First-principles data

BaSrLaTaO6 [Cm] by DFT-HSE06 => volume 15.6 Å³/atom
SrPb2 [P2_1/m] by DFT-PBEsol => volume 34.0 Å³/atom
PdSbSe [P2_13] by DFT-PBEsol => volume 21.0 Å³/atom; vs measured: volume 21.02 Å³/atom (diffraction)
Sr4AuZn3 [Pmm2], under biaxial strain of -3% in the (001) plane by DFT-r2SCAN => volume 30.3 Å³/atom
MnP-type palladium monogermanide [Pnma], 5 GPa by DFT-PBEsol => volume 15.3 Å³/atom; vs measured: PdGe (Pnma) at ambient pressure: volume 15.75 Å³/atom (diffraction)
Sc3Ni2Al [P4/mmm] by DFT-r2SCAN => volume 16.9 Å³/atom
TiPtS4 [P2/m], at 1.5 GPa by rev-vdW-DF2 => volume 18.2 Å³/atom
CF5NS2 [P-1], 6 GPa by PBEsol+D3 => volume 11.1 Å³/atom; vs measured: CF5NS2 (P-1) at ambient pressure: volume 15.72 Å³/atom (diffraction)